DFT results

PBE+U run on BaMn3O4 (space group Pmn21, orthorhombic) finished: volume per atom = 16.2 A^3/atom
r²SCAN run on monoclinic barium carbonate finished: volume per atom = 15.7 A^3/atom [observed: BaCO3 (Pnma): volume 15.19 Å³/atom (diffraction)]